Computed values

r2SCAN meta-GGA gives Zn2BeHgS4 (R3m) (remark: without LO-TO splitting) a highest zone-center phonon frequency of 597 cm-1.

HSE06 hybrid DFT predicts that YAgF4 (P4/mmm) has a calculated band gap of 4.75 eV.

HSE06 hybrid DFT gives AlAg2Sr2 (Immm) a lowest optical phonon at the zone centre (negative if imaginary) of 75.24 cm⁻¹.

r²SCAN+D3(BJ) predicts that 4Hb-TaS2 (P63/mmc) (+1% biaxial strain in the (0001) plane) has a volume of 19.5 Å³/atom. In experiments on unstrained TaS2 (Fmm2), the volume is 35.06 Å³/atom (diffraction).

SOGGA11 predicts that Zr3ScN (Pm-3m) has a lowest optical phonon at the zone centre (negative if imaginary) of 141.6 cm⁻¹.

SCAN+rVV10 gives KH2I (P21/m) a volume of 27.7 Å³/atom.

r2SCAN meta-GGA predicts that beta-NbNO ((010)-plane biaxial strain: +0.5%) has an energy relative to the unstrained cell of 0.758 meV/atom and a mean in-plane stress, positive in tension of 2.279 GPa.

HSE06 hybrid DFT gives Cu2AlBa (R3m) an elastic constant C44 of -9.83 GPa.